Simulation summary

GaAgBr$_{4}$ [C2/m] / PET-OMat-S+D3(BJ) (machine-learned potential) (remark: without LO-TO splitting) / top optical phonon 229 cm-1
HfZr2N3 [I4/mmm], (110) surface, 4.5 Å film / DFT-PBEsol / density of states within about 0.2 eV of the Fermi level 0.455 states/eV per atom
3R-tantalum disulphide / PBE+D3(BJ) / volume 19 Å³/atom; vs measured: TaS2 (Fmm2): volume = 35.06 Å³/atom (diffraction)
rhodochrosite (manganous carbonate) [R$\bar{3}$c], neutral O self-interstitial (O$_{i}$), 40 atoms per supercell / DFT-r2SCAN / calculated widest gap near the Fermi level 2.795 eV / calculated gap between filled and empty levels 2.795 eV
Al$_{2}$Ga$_{2}$SbAs$_{3}$ [Fmm2] / DFT-PBE / mean distance from As to its 4 nearest neighbours 2.503 Å
CaC2-type lanthanum carbide, (0 0 1) face, d$_{slab}$ = 13.1 Å / DFT-r2SCAN / surface energy 0.9 J/m2
InGaN2 [Pmc21], (010) surface, 5.8 Å film / PW91 / ionization energy 5.1 eV
Ti$_{3}$CN$_{2}$ [P$\bar{3}$m1], P substituting for N (P$_{N}$), doped with 12.5% phosphorus / DFT-PBE / lattice constant a 3.074 Å / lattice constant c 7.528 Å / mean distance from the doped site to its 6 nearest neighbours 2.316 Å / change in volume per atom 4.919 %
PdCo [R$\bar{3}$m], (11$\bar{2}$0) face, d$_{slab}$ = 8.0 Å / DFT (LDA) / net moment 1.1 μB/atom
wurtzite carborundum, -0.75% biaxial strain in the (0001) plane / DFT-PBEsol / calculated widest gap near the Fermi level 1.993 eV / calculated gap between filled and empty levels 1.993 eV; vs measured: unstrained SiC (2H, P63mc): band gap = 3.2 eV
CuAlTe2 [I-42d], Hg substituting for Al, 1 in 8 / DFT-PBE / substitution energy 1.1 eV
boron nitride, O substituting for N (O$_{N}$) in a sheet, 1 of 16 replaced / DFT-PBE / work function 1.3 eV
MoW$_{2}$TaSe$_{8}$ [Pmm2], neutral W-site vacancy (V$_{W}$) (site 1 of 2), 24 atoms per supercell / DFT-PBE / density of states within about 0.4 eV of the Fermi level 0.256 states/eV per atom
A15 niobium-three-tin, neutral interstitial N (N$_{i}$), Sn-rich limit, 32-atom supercell / DFT-PBE / defect formation energy -0.9 eV
BiSbTe$_{3}$ [R3m], two-dimensional (2D) nanosheet, 3 ML / vdW-DF (remark: doubtful) / electron affinity 4.3 eV
In$_{3}$Ag$_{3}$Mg$_{2}$ [P$\bar{6}$m2] / DFT-PBE / lattice constant a 6.368 Å / lattice constant c 4.777 Å
Na2AgCu3Cl6 [P31m] / PBE+D4 / mean electron mass 0.29 m_e
rock salt indium mononitride, (0 0 1) face, d$_{slab}$ = 7.0 Å / LDA (VWN) / density of states within about 0.2 eV of the Fermi level 0.193 states/eV per atom
GaSe, sheet / DFT-r2SCAN / ionization energy 6.1 eV
ZrHf$_{3}$Se$_{8}$ [P$\bar{3}$m1], two-dimensional (2D) nanosheet, 2 ML / PBE+D3(BJ) / calculated band gap 0.4 eV
SnCdCu$_{2}$ [P$\bar{6}$m2], (11$\bar{2}$0) face, d$_{slab}$ = 8.4 Å / DFT-PBEsol (remark: doubtful: it includes the strain energy of another functional's geometry) / surface energy 0.9 J/m2
NiCoGe$_{2}$ [Pmn2$_{1}$] / DFT-r2SCAN / energy of formation -0.2 eV/atom
aluminum(III) oxide [R$\bar{3}$], (11$\bar{2}$0) face, d$_{slab}$ = 7.2 Å / PBE0@PBE / calculated band gap 6.1 eV; vs measured: bulk Al2O3 (phase not stated): band gap = 8.7 eV (approximate value)
NbW2Mo2 [Cm] / DFT-PBE / shortest distance between two atoms 2.727 Å
Ti$_{4}$CN$_{3}$ [P4/mmm], S substituting for N (S$_{N}$) (site 2 of 2), 1 of 12 replaced / DFT-PBE / density of states within about 0.4 eV of the Fermi level 0.369 states/eV per atom
GaInP$_{2}$ [P3m1], (11$\bar{2}$0) face, d$_{slab}$ = 6.1 Å / PET-OMat-S (machine-learned potential) / surface energy 0.6 J/m2
Al$_{2}$Ga$_{2}$AsP$_{3}$ [Fmm2] / PW91 / energy of mixing from GaAlAs2 and GaAlP2 in the P-4m2 structure 4.074 meV/atom
Al$_{6}$CuPt$_{2}$ [P$\bar{3}$m1], (10$\bar{1}$0) face, d$_{slab}$ = 10.8 Å / PET-MAD-S 1.6 (machine-learned potential) / surface energy 1.7 J/m2
CrLaGe$_{3}$ [P6$_{3}$/mmc] / DFT (LDA) / net moment 0.2 μB/atom; vs measured: saturation moment per atom = 0.25 μB (hexagonal)
ScMg$_{3}$ [Pm$\bar{3}$m], (1 1 1) face, d$_{slab}$ = 10.3 Å / DFT-PBE / work function 3.1 eV
SnCd$_{2}$SiO$_{6}$ [R3] / AM05 / energy of formation -1.6 eV/atom
carbon, N on a lattice site (N$_{C}$) in a sheet, 1 of 32 replaced / PET-OMat-S+D3(BJ) (machine-learned potential) / substitution energy 0.2 eV